Calculated properties

formula	symmetry	system	functional	calculated band-gap energy [eV]	measured
hexagonal diamond Si	-	-	DFT-HSE06	0.98	optical gap = 1.2 eV (4H, single crystal)
hexagonal Si4C3Ge	P6_3mc, #186	-	DFT (LDA)	0.00	-
orthorhombic GeSi2O6	C222, #21	-1% biaxial strain in the (100) plane	DFT-PBEsol	4.47	-
orthorhombic CdBeZn2Se2Te2	Cmm2, #35	-	HSE06@PBE	1.99	-
orthorhombic GaAl5As6	Pmm2, #25	+3% biaxial strain in the (001) plane	HSE06@PBE	1.71	-
B2 RbCl	-	-	DFT-PBE	5.15	RbCl (NaCl structure, Fm-3m): band gap = 8.5 eV
tetragonal CuSn2ZnO4	P4mm, #99	at 8 GPa	DFT (LDA)	0.00	-
monoclinic Lu4AlNbO10	Cc, #9	-	RPBE	3.62	-
orthorhombic CdZn2O3	Imm2, #44	-0.75% biaxial strain in the (001) plane	HSE06@PBE	1.73	-
rhombohedral ZrSnPtSe6	R3, #146	-	rev-vdW-DF2	0.39	-
orthorhombic FeCoPtNi	Pmmm, #47	+2% biaxial strain in the (001) plane	DFT-PBEsol	0.00	-
rhombohedral LaBiRu2O6	R32, #155	at 7.5 GPa	SCAN	0.00	-
monoclinic Ti4NbN5	C2/m, #12	+2% uniaxial strain along [100]	LDA (VWN)	0.00	-
hexagonal CsTaS3	P6_3mc, #186	-	HSE06@PBE	1.30	-
wurtzite CuH	-	-2% biaxial strain in the (10-10) plane	GW (G₀W₀@PBEsol)	0.85	-
monoclinic GeTi2O6	C2, #5	-	DFT-PBE	3.72	-
rhombohedral ordered Na0.6K0.4F	R-3m, #166	-	MS2	6.54	-
tetragonal PbCaTi2O6	P4/mmm, #123	-	DFT-r2SCAN	2.37	-
trigonal HfSSe	P-3m1, #164	P-3m1 order with 12% unlike pairs	r²SCAN+D3(BJ)	0.66	-
HfNbSi2O8	P-4m2	-	DFT-PBE	0.00	-
Sc3Ga2N5	C2/m	on the lattice of Sc3Al2N5	DFT-r2SCAN	1.52	-
cubic perovskite BaZrO3	-	at 3 GPa	PBE0@PBE	5.73	BaZrO3 (perovskite, Pm-3m) at ambient pressure: band gap = 5.0 eV (powder, optical spectroscopy)
monoclinic Ti3Al4	C2/m, #12	-	DFT-PBEsol	0.00	-
rhombohedral KNbS3	R3m, #160	-	B3PW91	1.22	-
rhombohedral BiFeO3	R3c, #161	at 15 GPa	DFT-r2SCAN	1.61	-
PtZrTiS6	-	two-dimensional (2D) nanosheet, on the lattice of HfZrTiS6	HSE03	1.68	-
orthorhombic InBAl2P4	Pmm2, #25	-	HSE06@PBE	1.28	-
W3MoO12	Pmm2	+2.4% uniaxial strain along [010], other dimensions held	DFT-PBE	0.33	-
rhombohedral PbCdS2	R3m, #160	-	DFT (LDA)	0.98	-
orthorhombic KTaO3	Cmcm, #63	-	DFT-HSE06	5.66	KTaO3 (Pm-3m): band gap = 3.5 eV (powder, diffuse reflectance)
SnGe2SiO8	Cmm2	+2% biaxial strain in the (001) plane	DFT-r2SCAN	1.88	-
monoclinic MoPtS3Se	Pm, #6	-	r²SCAN+rVV10	0.00	-